Simulation summary

[DFT (LDA)] 1T-SiTe2, +3% uniaxial strain along [11-20]: N(E) within ~0.2 eV of EF = 0.449 states/eV per atom, mean magnitude of the group velocity on the Fermi surface = 5.153 10⁵ m/s
[DFT-PBEsol] CdSbP in R3m, no. 160: volume per atom = 22.7 Å³ per atom
[DFT (LDA)] C8H7BrO2 in P-1, at 6 GPa (remark: doubtful): hole effective mass (harmonic mean over directions) = 1.937 m₀
[HISS+SOC] ScZr4TiSi4 in P4/m: theoretical band-gap energy = 0.00 eV
[HISS+SOC] PdPt3Si4 in P-1, -4.5% uniaxial strain along [100], other dimensions held: theoretical band-gap energy = 0.00 eV
[OFR2] Fe2NbBa3S9 in P-3m1, no. 164: N(E) within ~0.4 eV of EF = 0.557 states/eV per atom, spin polarization near EF = -33.41 %, largest local magnetic moment (spin contribution) = 3.110 Bohr magnetons
[optPBE-vdW] ordered AgTe0.5S0.5 in Cmc21, no. 36: theoretical band-gap energy = 0.00 eV
[DFT-PBEsol] V2PdAuS4 in P312: theoretical band-gap energy = 0.00 eV
[HSE06+D3(BJ)] C7H3F2N in P21/m, no. 11, at 1 GPa (remark: without LO-TO splitting): top zone-centre optical mode = 3272 cm^-1
[DFT-PBEsol] Zn2HgBeSe4 in R3m, no. 160, +1% uniaxial strain along [0001]: volume per atom = 22.6 Å³ per atom
[DFT (LDA)] β-Nb2C in P-31m, no. 162, +2.25% shear strain between [11-20] and [1-100]: N(E) within ~0.2 eV of EF = 0.455 states/eV per atom
[DFT (r2SCAN)] ordered Mg0.5Cd0.5CoNiIn in P-4m2, no. 115, at 8 GPa: N(E) within ~0.2 eV of EF = 0.482 states/eV per atom, spin polarization near EF = -22.19 %, largest local magnetic moment (spin contribution) = 1.408 Bohr magnetons
[DFT-PBEsol] Hf3Ba4Se10 in I4/mmm, no. 139: formation energy from the elements = -1.67 eV per atom
[r²SCAN+rVV10] Sr4Hf3TiO11 in Pm: theoretical band-gap energy = 0.00 eV
[DFT-PBEsol] Ni5PdFe4Mn2 in Pmm2, no. 25: N(E) within ~0.4 eV of EF = 1.059 states/eV per atom, spin polarization near EF = 3.31 %, largest local magnetic moment (spin contribution) = 2.913 Bohr magnetons
[r²SCAN+rVV10] Ti3SbO2 in P-3m1: formation energy from the elements = -1.76 eV per atom
[N12-SX] Sn3SSe3Te2 in P3m1, no. 156: theoretical band-gap energy = 0.00 eV
[DFT (r2SCAN)] ordered HgS0.75Te0.125Se0.125 in Pm, no. 6 (remark: doubtful: two programs disagree under PBEsol): formation energy from the elements = -0.19 eV per atom
[DFT-PBEsol] HfTi2CrC2N2 in Cm, no. 8, Cm order with 58% unlike pairs: N(E) within ~0.4 eV of EF = 0.275 states/eV per atom, spin polarization near EF = -13.54 %, largest local magnetic moment (spin contribution) = 2.095 Bohr magnetons, total energy minus that of the Cm configuration in which 29% of pairs are unlike = 4.818 meV/atom
[DFT-PBEsol] ZrTiO4 in I41md: volume per atom = 11.5 Å³ per atom
[DFT (r2SCAN)] PtNi4In in P-6m2: net magnetization = 0.19 μB/atom
[DFT-PBEsol] Ru6TaHf2Sc3 in Cmmm, no. 65 (remark: without LO-TO splitting): top zone-centre optical mode = 299 cm^-1
[mBEEF] AuMo2 in I4/mmm, no. 139, at 20 GPa: volume per atom = 14.6 Å³ per atom
[PET-OMat-S (machine-learned potential)] Fe2Ni7 in P-62m, -1.2% biaxial strain in the (10-10) plane: E_strained − E_unstrained = 3.596 meV/atom, avg. in-plane stress (+ = tension) = -4.439 GPa
[DFT-PBEsol] GaAsS4 in I-4, on the lattice of InAsS4: B0 = 13 GPa
[DFT-PBEsol] Gd2BaSe3 in C2/m, no. 12, +1.6% biaxial strain in the (100) plane: N(E) within ~0.4 eV of EF = 1.801 states/eV per atom, largest local magnetic moment (spin contribution) = 6.886 Bohr magnetons, E_strained − E_unstrained = 4.494 meV/atom, avg. in-plane stress (+ = tension) = 1.610 GPa
[DFT (r2SCAN)] Al5InP2As4 in Cm, no. 8: average nearest-neighbor distance at the 4-coordinate As site = 2.477 angstrom
[DFT-PBEsol] PdF3 in R-3c: volume per atom = 13.1 Å³ per atom [lab value: volume 12.78 Å³/atom (diffraction)]
[HISS] InCuSe2 in R-3m, no. 166, +1.5% biaxial strain in the (0001) plane: volume per atom = 20.8 Å³ per atom [lab value: unstrained InCuSe2 (I-42d): volume 24.26 Å³/atom (diffraction)]
[DFT-PBEsol] Ag9Cu in C2/m, at 8 GPa: theoretical band-gap energy = 0.00 eV
[DFT (r2SCAN)] Ta5PbGe6 in Cmmm, no. 65: N(E) within ~0.4 eV of EF = 0.508 states/eV per atom
[HISS] Ag3RhSr4 in R-3m, no. 166: B0 = 32 GPa